DFT results

Crystal	Symmetry	Method	Remark	Result	expt.
LiAuGa	P6₃/mmc	PBEsol	-	magnetization M 0.00 μB per atom	-
brannerite-type MnV₂O₆	-	r2SCAN+U	-	theoretical Eg^dir 1.44 eV	smallest direct gap = 1.44 eV (powder, diffuse reflectance)
Rb₂CuScCl₆	Fm3̄m	r2SCAN+U+rVV10	-	E_f -2.06 eV atom⁻¹	-
LaNiGe3	I4mm	PBEsol	-	shear modulus 54 GPa; E 137 GPa	-
ordered Sr₀.₅Ca₀.₅Te	R3̄m	r2SCAN	-	volume 35.0 Å^3/atom	-
Y₂Cu₃Zn₈Ga₆	R3̄m	r2SCAN	-	line resistivity at 8 nm linewidth and 300 K (square cross-section, r2SCAN) 33.3 μΩ-cm	-
SrFeP₂O₇	P2₁/c	r2SCAN+U	-	theoretical band gap 3.47 eV	-
Tb₄YN₃	R3̄m	r2SCAN	-	E_f -1.43 eV atom⁻¹	-
Rb₄ZnP₂	R3̄m	HSE06	-	theoretical band gap 1.48 eV	-
δ′-Ti₂N	I4₁/amd	linear response in r2SCAN	-	electron-phonon coupling constant λ 0.34	-
K₂Na₂Ta₃WO₁₂	R3m	r2SCAN	-	line resistivity at 8 nm linewidth and 300 K (square cross-section, r2SCAN) 70.1 μΩ-cm	-
AgZnSbTe₄	I4̄	r2SCAN	-	incompressibility 23 GPa	-
Ga₂SnTe₄	I422	an independent-particle absorption spectrum (r2SCAN+rVV10, shifted to HSE06's gap)	by direct transitions alone, 0.18 eV above the indirect gap	E(α = 1 μm⁻¹) 1.38 eV	-
HfZrPt2Ge2	P-4m2	r2SCAN	-	E_f -1.10 eV atom⁻¹	-
Rh2IrTe3	P63/mmc	r2SCAN+rVV10	-	E_f -0.21 eV atom⁻¹	-
AsTe₂	P3̄m1	r2SCAN+rVV10	-	magnetization M 0.00 μB per atom	-
Ca₂AlSiAs	P6₃/mmc	HSE06	-	volume 24.7 Å^3/atom	-
In4Te5	P-3m1	r2SCAN+rVV10	-	magnetization M 0.00 μB per atom	-
RhIr₂	C2/m	HSE06	-	magnetization M 0.00 μB per atom	-
AlTiB₂O₆	C2/c	r2SCAN+U	-	E_f -3.00 eV atom⁻¹	-
BaGaC₃	P6/mmm	r2SCAN	-	volume 16.8 Å^3/atom	-
columbite-type NiV₂O₆	-	r2SCAN+U	-	E_f -2.10 eV atom⁻¹	-
ordered W₀.₅Mo₀.₅O₃	P1̄	r2SCAN+U	-	optical dielectric constant 5.39; lowest optical phonon frequency at Γ 65 cm-1; maximum zone-center phonon frequency with LO-TO splitting 1047 cm-1; wavenumber of the lowest infrared-active vibration 132 cm-1; static birefringence 4.01	-
CaYTe₂	P3̄m1	vdW-DF-cx	-	density 5.39 g/cm³; energy relative to competing phases 19 meV per atom; electronic DOS g(EF) 0.36 per eV per atom	-